Computed values

With r2SCAN+D4, we obtain for CdMoTeO6 in P-421m a V/N of 14.0 Å³ per atom. When it is measured, the volume is 14.07 Å³/atom (293 K, diffraction).

With r²SCAN, we obtain for PtAs in P-3m1, no. 164 a V/N of 19.4 Å³ per atom.

With r2SCAN+rVV10, we obtain for CaHgSn in P6<sub>3</sub>mc, no. 186 a V/N of 25.8 Å³ per atom.

With r²SCAN, we obtain for TaMo2O6 in P42/mnm a V/N of 11.5 Å³ per atom.

Calculations on Sc<sub>2</sub>Si in Cmcm, no. 63 with r²SCAN yield a V/N of 20.5 Å³ per atom.

Calculations on Hf<sub>4</sub>AlC<sub>2</sub> in P6<sub>3</sub>/mmc, no. 194 with r2SCAN+rVV10 yield a V/N of 16.4 Å³ per atom.

With r2SCAN+rVV10, we obtain for RbSF<sub>5</sub> in Pnma, no. 62 a V/N of 15.6 Å³ per atom. Measurements on it find a volume of 16.86 Å³/atom (diffraction).

Calculations on Sr<sub>2</sub>Mn<sub>3</sub>O<sub>8</sub> in C2/m, no. 12 with r²SCAN yield a V/N of 12.4 Å³ per atom.

Calculations on Th<sub>2</sub>CI<sub>3</sub> in C2/m, no. 12 with r²SCAN yield a V/N of 35.2 Å³ per atom.

With r²SCAN, we obtain for orthorhombic NdCoO3 in Pnma a V/N of 10.8 Å³ per atom. As measured, NdCoO3 (Pm-3m) has a volume of 10.72 Å³/atom (diffraction).

With rev-vdW-DF2, we obtain for ZrSeS in P-3m1, no. 164 a V/N of 23.8 Å³ per atom.

Calculations on Sc<sub>5</sub>Zn<sub>2</sub>Sb in I4/mcm, no. 140 with r²SCAN yield a V/N of 21.2 Å³ per atom.

Calculations on Mg7Al22O40 in Cm with r2SCAN0 yield a V/N of 9.2 Å³ per atom.

With HSE06+D3, we obtain for chalcopyrite magnesium germanium phosphide a V/N of 21.2 Å³ per atom.

Calculations on Fe4Zn in Fmmm with r²SCAN yield a V/N of 12.1 Å³ per atom.

With r²SCAN, we obtain for HfMo<sub>2</sub> in Fd-3m, no. 227 a V/N of 17.9 Å³ per atom. Experiment gives it a volume of 17.97 Å³/atom (diffraction).

Calculations on Mn2TiO4 in Imma with r2SCAN+U yield a V/N of 11.7 Å³ per atom. As measured, Mn2TiO4 (Fd-3m) has a volume of 11.67 Å³/atom (diffraction).

With HSE06, we obtain for CsSn2(AsO4)3 in R-3 a V/N of 15.2 Å³ per atom.

Calculations on NiAs-type IrSn in P63/mmc with r2SCAN+rVV10 yield a V/N of 19.3 Å³ per atom. Experiment gives it a volume of 19.05 Å³/atom (diffraction).

Calculations on SmCoSi in P4/nmm, no. 129 (nonmagnetic calculation) with r²SCAN yield a V/N of 18.6 Å³ per atom.

With r²SCAN, we obtain for Y<sub>2</sub>FeC<sub>2</sub> in Pnma, no. 62 a V/N of 15.5 Å³ per atom.

With r²SCAN, we obtain for CaCu<sub>10</sub>Zn<sub>2</sub> in Fmmm, no. 69 a V/N of 13.3 Å³ per atom.

With r²SCAN, we obtain for GaSb in I4/mmm a V/N of 23.7 Å³ per atom.

Calculations on Li2Ni12Si7 in P-6 with r²SCAN yield a V/N of 11.8 Å³ per atom.

With r²SCAN, we obtain for NaSr<sub>7</sub> in Fm-3m, no. 225 a V/N of 54.9 Å³ per atom.

With r2SCAN+rVV10, we obtain for Tl2CdSnS4 in I-42m a V/N of 25.3 Å³ per atom.

Calculations on Na<sub>3</sub>SiTe<sub>3</sub> in P2<sub>1</sub>/c, no. 14 with r²SCAN yield a V/N of 31.2 Å³ per atom. In the lab, it shows a volume of 30.87 Å³/atom (diffraction).

With r²SCAN, we obtain for TbGa<sub>3</sub> in P6<sub>3</sub>/mmc, no. 194 a V/N of 19.2 Å³ per atom. In experiments on TbGa3 (Pm-3m), the volume is 19.67 Å³/atom (diffraction).

With r²SCAN, we obtain for LaMg<sub>4</sub>Cu in P-62m, no. 189 a V/N of 23.2 Å³ per atom.

With r²SCAN, we obtain for LiSn<sub>4</sub>Se<sub>5</sub> in I4/m, no. 87 a V/N of 25.5 Å³ per atom.

Calculations on Fe<sub>2</sub>IrGa in F-43m, no. 216 with r²SCAN yield a V/N of 13.0 Å³ per atom.

With PBEsol, we obtain for RbOs2O6 in Fd-3m a V/N of 14.3 Å³ per atom. Measurements on RbOs2O6 (Fd-3m) find a volume of 14.34 Å³/atom (2 K, diffraction).